1. Rb2PbCl6 (rubidium hexachloroplumbate(IV)) [No. 225], Ga_Pb, 1 in 4: PBE0 calculated largest eigenvalue gap in the neighborhood of the Fermi level 2.567 eV, net spin magnetic moment per cell 1 μ_B
2. InGaPAs [P3m1]: HSE03 calculated largest eigenvalue gap in the neighborhood of the Fermi level 1.056 eV, calculated E_LUMO − E_HOMO 1.056 eV
3. cubic gallium(III) phosphide, Se_P, 6.25% Se: PBEsol+D3(BJ) calculated largest eigenvalue gap in the neighborhood of the Fermi level 1.312 eV, calculated E_LUMO − E_HOMO 0.000 eV; vs lab value: undoped GaP (F-43m): band gap = 2.2 eV (surface-barrier photoresponse)
4. GeSb2S4 [No. 160], Va_S[0] (site 2 of 4), 28-atom cell: rev-vdW-DF2 calculated largest eigenvalue gap in the neighborhood of the Fermi level 0.340 eV, calculated E_LUMO − E_HOMO 0.340 eV
5. Mg2BeCd2Te5 [No. 8]: PBE calculated largest eigenvalue gap in the neighborhood of the Fermi level 1.330 eV, calculated E_LUMO − E_HOMO 1.330 eV
6. Ga2AlAs3 [No. 156]: rSCAN calculated largest eigenvalue gap in the neighborhood of the Fermi level 0.891 eV, calculated E_LUMO − E_HOMO 0.891 eV
7. wurtzite ZnSe [P63mc], neutral Se vacancy, under +2% of biaxial strain in the (0001) plane, 36-atom cell: HSE06@PBE calculated largest eigenvalue gap in the neighborhood of the Fermi level 2.196 eV, calculated E_LUMO − E_HOMO 2.196 eV; vs lab value: undoped ZnSe (wurtzite, P63mc): band gap = 2.83 eV (300 K, direct)
8. demicheleite-(Cl) (bismuth sulfide chloride) [No. 62]: PBE0 calculated largest eigenvalue gap in the neighborhood of the Fermi level 3.166 eV, calculated E_LUMO − E_HOMO 3.166 eV; vs lab value: band gap = 1.89 eV (experimental value quoted from Springer Materials)
9. ZrSnSSe3 [Cm], Hf substituting for Zr (site 2 of 2), 1 in 6: HSE06@PBE calculated largest eigenvalue gap in the neighborhood of the Fermi level 1.173 eV, calculated E_LUMO − E_HOMO 1.173 eV
10. TiO2 (titania) [No. 152], P_O, 1 in 18: PBE0 (remark: doubtful) calculated largest eigenvalue gap in the neighborhood of the Fermi level 2.616 eV; vs lab value: undoped TiO2 (phase not stated): band gap = 3.12 eV (300 K)
11. Cd4Hg2SSe5 [Cm], neutral S interstitial, 36-atom cell: PW91 calculated largest eigenvalue gap in the neighborhood of the Fermi level 0.218 eV, calculated E_LUMO − E_HOMO 0.218 eV
12. MgCdZn2O4 [No. 6], O_i[0], 32-atom cell: HSE06@PBE calculated largest eigenvalue gap in the neighborhood of the Fermi level 2.550 eV, calculated E_LUMO − E_HOMO 2.550 eV
13. LaSi2NbO8 [No. 119], Va_Si[0] (site 2 of 2), 36-atom cell: HSE06@PBE calculated largest eigenvalue gap in the neighborhood of the Fermi level 3.431 eV, calculated E_LUMO − E_HOMO 3.431 eV
14. SnSSe [No. 11], I_Se, 1 in 8: r²SCAN+rVV10 calculated largest eigenvalue gap in the neighborhood of the Fermi level 0.939 eV, calculated E_LUMO − E_HOMO 0.000 eV; vs lab value: SnSSe (alloy, P-3m1): band gap = 1.59 eV (nanostructure, diffuse reflectance)
15. monoclinic zirconium oxide [No. 14], H_i[0], 24-atom cell: PBEsol calculated largest eigenvalue gap in the neighborhood of the Fermi level 3.561 eV, calculated E_LUMO − E_HOMO 0.000 eV; vs lab value: undoped ZrO2 (P21/c): band gap = 5.5 eV
16. matlockite-type BaFBr [P4/nmm], neutral Ba vacancy, 24-atom cell: PBEsol (remark: doubtful) calculated largest eigenvalue gap in the neighborhood of the Fermi level 5.165 eV; vs lab value: undoped BaFBr (P4/nmm): band gap = 8.3 eV (excitation spectrum threshold)